According to PBE+D3(BJ), the Pb_Ti defect (site 2 of 2) in Ti3LiS6 (space group P-3m1, trigonal) (1 in 9) has a lattice constant a of 3.427 Å, a lattice constant c of 17.15 Å, a mean distance from the doped site to its 6 nearest neighbours of 2.674 Å and a change in volume per atom of 3.810 %.
According to PBEsol, a (11-20)-oriented surface of AlInScN3 (space group P3m1, trigonal) (4.7 Å film) has a work function of 4.4 eV.
At the r2SCAN level, the Ga_Hf defect (site 1 of 2) in Hf2NiFeO6 (space group R3, rhombohedral) (25% Ga) shows a net spin moment of the cell of 13 μB and a largest spin moment on one atom of 3.954 μB.
At the rSCAN level, Zr substituting for Ti in Ti2CN (space group R-3m) (25% Zr) shows a density of states within about 0.4 eV of the Fermi level of 0.297 states/eV per atom.
At the PET-MAD-S 1.6 (machine-learned potential) level, In3Al2P5 (space group Imm2) shows a shear modulus (Hill average) of 36.33 GPa, a Young's modulus (Hill average) of 92.84 GPa, a Poisson's ratio (Hill average) of 0.278, a Vickers hardness (empirical estimate) of 5.486 GPa, a longitudinal speed of sound in a polycrystal of 5.495 km/s and a transverse speed of sound in a polycrystal of 3.048 km/s.
At the PBE level, a (100)-oriented surface of SnMnGe (space group P4/nmm, tetragonal) (10.8 Å film) (remark: not the ground state) shows a surface energy of 0.6 J/m2.
According to PBE+D3(BJ), a (11-20)-oriented surface of ZnCdMg2O4 (space group R3m, rhombohedral) (7.8 Å film) has an ionization potential of 5.7 eV.
According to LDA, a two-dimensional crystal of MoTe4Br (space group P-1, triclinic) (2 layers) has a theoretical smallest direct gap of 0.966 eV.
At the LDA level, a (10-10)-oriented surface of Zn2MgCd3O6 (space group P31m, trigonal) (5.1 Å film) shows an ionization potential of 5.9 eV.
According to HSE06, the Pb_In defect in a sheet of GaInSe2 (1 in 9) (remark: doubtful) has a net spin moment of the cell of 1 μB.
At the PBE level, Cd2SSe (space group R-3m) (remark: doubtful) shows a density of states within about 0.2 eV of the Fermi level of 0.107 states/eV per atom.
According to PET-MAD-S 1.6 (machine-learned potential), a (110)-oriented surface of Al2Ru (space group I4/mmm, tetragonal) (8.9 Å film) has a surface energy of 1.9 J/m2.
According to HSE06, diamond-cubic Ge (space group Fd-3m) has a theoretical band gap of 0.3 eV.
According to PBE+D4, a (110)-oriented surface of aluminium nitride (AlN) (space group Fm-3m, cubic) (12.9 Å film) (remark: doubtful: it includes the strain energy of another functional's geometry) has a surface energy of 3.8 J/m2.
At the PBEsol level, the (100) surface of YMnAl (space group P4/nmm) (4.2 Å film) (remark: doubtful) shows a mean distance to the nearest neighbour of 2.370 Å, a distance between the film's outermost nuclei of 2.530 Å and a shortest distance between two atoms of 2.291 Å.
According to SevenNet-0+D3(BJ) (machine-learned potential), the P_S defect (site 1 of 3) in W4Se5S3 (space group Cm, monoclinic) (1 in 6) has a substitution energy of 1.0 eV.
At the HSE03 level, a sheet of Bi2S3 (space group R-3m) (2 layers) shows an electron affinity of 5.2 eV.
At the PBE level, Au2MnBa (space group P4/mmm, tetragonal) shows a density of states within about 0.2 eV of the Fermi level of 0.652 states/eV per atom, a mean Fermi velocity of 4.710 10⁵ m/s, a spin polarisation near the Fermi level of -42.65 % and a largest spin moment on one atom of 3.982 μB.
At the PBEsol level, a (110)-oriented surface of diaspore (HAlO2) (space group Pnma, orthorhombic) (4.1 Å film) shows an electron affinity of 2.7 eV.
At the r2SCAN level, cobalt(II) aluminate spinel shows a largest spin moment on one atom of 2.634 μB. In the lab, it shows an ordered moment of 1.9 μB (spinel, for Co, 3 K, neutron powder diffraction).
According to MACE-MPA-0 (machine-learned potential), the (11-20) surface of Rb4PtPdC4 (space group P-3m1) (8.0 Å film) has a surface energy of 0.4 J/m2.
At the PBE level, MoWSi4 (space group C2/m, monoclinic) shows a bulk modulus of 212 GPa.
At the PBE level, the v_Ti^0 defect in TiLuSi (space group P4/nmm, tetragonal) (24-atom cell) shows a density of states within about 0.4 eV of the Fermi level of 1.066 states/eV per atom.
According to SevenNet-0 (machine-learned potential), a two-dimensional crystal of Mg2Br3Cl has an energy of mixing from MgCl2 and MgBr2 as such sheets of 11.54 meV/atom.